Computed values

crystal & symmetry & system & method & remark & result & lab value \\
\hline
MnFeCoSi & F-43m & neutral Mn vacancy, 32-atom cell & DFT (LDA) & - & spin polarization around the Fermi energy 13.84 %; total spin moment per cell 28.92 μB; maximum spin magnetic moment on a single atom 2.497 μB & - \\
hexagonal close-packed Ni(11$\bar{2}$0) surface & - & 7.5 Å film & DFT-PBE & - & spin polarization around the Fermi energy -81.76 %; maximum spin magnetic moment on a single atom 0.771 μB & - \\
L10 PtFe(110) surface & P4/mmm & 9.5 Å film & DFT (LDA) & doubtful & spin polarization around the Fermi energy -45.99 % & - \\
Al3 Co1 Pt1 Ru1 & #99 & Ni on the Ru site, 1 in every 4 substituted & DFT-PBEsol & doubtful: the average over energy may be far from the value at the Fermi level itself, and can even change the other way & spin polarization around the Fermi energy 3.96 % & - \\
FeNi & - & (110)-oriented film, about 9 Å thick ({100} on the underlying cubic axes) & PW91 & doubtful & spin polarization around the Fermi energy -68.34 % & - \\
NiCoMn$_{2}$(110) surface & P4/mmm & 6.1 Å film & DFT-PBEsol & - & spin polarization around the Fermi energy 23.97 %; maximum spin magnetic moment on a single atom 3.287 μB & - \\
CuRh & P$\bar{6}$m2 & - & DFT-PBEsol & doubtful & spin polarization around the Fermi energy -19.37 %; maximum spin magnetic moment on a single atom 0.322 μB & - \\
O'3-NiNaO$_{2}$ & C2/m & - & DFT-PBEsol & - & spin polarization around the Fermi energy 67.59 %; maximum spin magnetic moment on a single atom 0.696 μB & ordered moment 1 μB (monoclinic Jahn-Teller distorted layered structure, powder, for Ni, neutron diffraction) \\